Calculated properties

LDA gives Ge2Bi2O5 [P-3m1] a density of states within about 0.2 eV of the Fermi level of 0.127 states/eV per atom. HSE12s+SOC gives Y4NO3 [Pm-3m] a volume of 13.7 Å³/atom. PBEsol predicts that the Ba-Al-Zn compound BaAl2Zn2 [I4/mmm] has a resistivity times mean free path, ρλ (in the basal plane) of 11.59 10⁻¹⁶ Ω m², a resistivity times mean free path, ρλ (along c) of 18.59 10⁻¹⁶ Ω m², a Poisson's ratio (Hill average) of 0.228, a longitudinal speed of sound in a polycrystal of 4.615 km/s, a transverse speed of sound in a polycrystal of 2.741 km/s and an elastic Debye temperature of 324.8 K. RS-DDH+SOC gives the magnesium indium sulfide MgIn2S4 [P-42m] a calculated band gap of 3.19 eV. vdW-DF3-opt1 gives InSeI [C2/m] (remark: doubtful: it relaxed to a cell whose proportions differ from the given one's by over 8%) a volume of 33.4 Å³/atom. In experiments on InSeI (I41/a), the volume is 36.45 Å³/atom (diffraction). PBEsol gives Sc2YAlN4 [P3m1] a volume of 13.7 Å³/atom. LDA gives the V-Fe-Co-In compound VFeCoIn [F-43m] (remark: not the ground state) an energy of formation of -0.03 eV/atom. PBEsol gives the Ta-Cr compound Ta5Cr [C2/m] (-1% strain applied along the [001] axis) a volume of 16.6 Å³/atom. HSE06 gives the Ag-Cu-Sn compound Ag2CuSn [Pmmm] (remark: doubtful: it relaxed to a cell whose proportions differ from the given one's by over 8%) an energy of formation of 0.04 eV/atom. r²SCAN predicts that Ba3TiS4O [R3m] (remark: doubtful) has a hole mass (harmonic mean over directions) of 1.418 m_e. r²SCAN predicts that the Hf-Pt-Al compound HfPtAl [P6_3/mmc] (remark: without LO-TO splitting) has a top optical phonon of 349 cm-1. PBEsol gives the Hf-Zr-Al compound Hf2ZrAl3 [Cmmm] (constrained to the Hf2ZrIn3 lattice) a density of states within about 0.2 eV of the Fermi level of 0.799 states/eV per atom. r²SCAN gives the Ti-Cu-Al compound Ti2CuAl3 [Cmmm] an energy of formation of -0.42 eV/atom. HSE06 gives the Hf-Mo compound HfMo4 [R-3m] a calculated band gap of 0.00 eV. GFN1-xTB (tight binding) predicts that NaCu2Ag3Cl6 [C2] (remark: doubtful) has a hole mass (harmonic mean over directions) of 5.109 m_e. PBEsol gives Mn3HgSe2Te2 [P3m1] (remark: not the ground state) a net moment of 1.86 μB/atom.